Simulation summary

K2BaZn3F12 (space group R-3m) was studied in hybrid DFT (HSE06), where its theoretical gap of one spin equals 8.15 eV.

C8H16N2O8S2 (space group P-1) was studied in r2SCAN+rVV10, where its electron mass (at 9° from a) equals 5.9 m_e, its electron mass (at 9° from the normal to the ac plane) equals 14 m_e and its electron mass (at 3° from the normal to the ab plane) equals 31 m_e.

Ta₂V₂AuC₃ (space group P6₃/mmc) was studied in DFT (r2SCAN), where its resistivity times mean free path along worst axis equals 31.4 ×10⁻¹⁶ Ω m².

Na₂PbPuF₈ (space group Pmmm) was studied in DFT (r2SCAN), where its magnetic moment equals 0.33 μB/atom.

Within DFT (r2SCAN), CaScAgAu (space group P4mm) is found to have a permittivity at 633 nm (ε1) of -5.8 and a permittivity at 633 nm (ε2) of 8.9.

Within DFT (r2SCAN), GdIrH₆ (space group R-3m) is found to have an electron density of states mass of 6.3 m_e, an effective density of conduction states at 300 K of 3.9e+20 per cm³, a distance to the next conduction band of its spin of 0.06 eV, a hole mass of 0.45 m_e, a hole density of states mass of 0.76 m_e and an effective density of valence states at 300 K of 1.6e+19 per cm³.

Within DFT (r2SCAN), HP-Bi2O3 (space group P31c) is found to have a shear modulus of 32.8 GPa, a Young's modulus of 77.9 GPa, a Poisson ratio of 0.19, a density of 9.64 g/cm³, a hydrostatic bulk modulus of 41.5 GPa and a universal anisotropy index of 0.22. Measurements on it find a bulk modulus of 32.8 GPa (equation of state from high-pressure diffraction). Measurements on Bi2O3 (α, P21/c) find a density of 9.2 g/cm³ (directly measured density). Measurements on Bi2O3 (β (tetragonal)) find a Young's modulus of 90 GPa (490 nm film on fused quartz, (021) oriented, nanoindentation).

SrCu2In5 (space group Immm) was studied in DFT (r2SCAN), where its elastic constant (C11) equals 95.7 GPa, its elastic constant (C12) equals 38.2 GPa, its elastic constant (C13) equals 28.4 GPa, its elastic constant (C22) equals 120 GPa, its elastic constant (C23) equals 43.8 GPa and its elastic constant (C33) equals 91.4 GPa.

Within r2SCAN+U, CeHg₂In₃Cl₆ (space group C2/m) is found to have a formation energy of -1.32 eV/atom.

Ac₅Pu₂S₁₂ (space group C2/m) was studied in r2SCAN+rVV10, where its electrons per atom (filled shells, S 3p) equals 4.5 and its band centre from the valence band top (filled shells, S 3p) equals -1.66 eV.

ZnPtTeO₆ (space group P-31c) was studied in DFT (r2SCAN), where its gap slope with pressure equals 35.0 meV/GPa, its theoretical gap slope with log volume equals -4.84 eV, its theoretical least direct gap slope with log volume equals -1.68 eV and its hydrostatic bulk modulus equals 138 GPa.

Cu2NiSnS4 (space group C2) was studied in DFT (r2SCAN), where its volume equals 19.1 Å³/atom.

TaFe₄Al (space group F-43m) was studied in DFT (r2SCAN), where its unscreened plasma energy of free electrons equals 3.23 eV, its lowest plasmon equals 19.71 eV, its plasmonic quality −ε1/ε2 at 633 nm equals 0.03, its sunlight absorbed by an opaque piece equals 40 %, its daylight through a 10 nm film equals 18 % and its mean interband ε2 from 800 to 2500 nm equals 45.

Within DFT (r2SCAN), Ti₆MoCo (space group I4/mmm) is found to have an elastic constant (C11) of 178 GPa, an elastic constant (C12) of 121 GPa, an elastic constant (C13) of 89.6 GPa, an elastic constant (C33) of 152 GPa, an elastic constant (C44) of 51.2 GPa and an elastic constant (C66) of 72.7 GPa.

Within DFT (r2SCAN), La2Pd3AgP4 (space group P-4m2) is found to have a formation energy of -0.97 eV/atom.

RbAcCuO3 (space group C2/m) was studied in DFT (r2SCAN), where its electron density of states mass equals 7.7 m_e, its effective density of conduction states at 300 K equals 5.4e+20 per cm³, its distance to the next conduction band of its spin equals 0.00 eV, its hole mass equals 0.80 m_e, its hole density of states mass equals 4.6 m_e and its effective density of valence states at 300 K equals 2.5e+20 per cm³.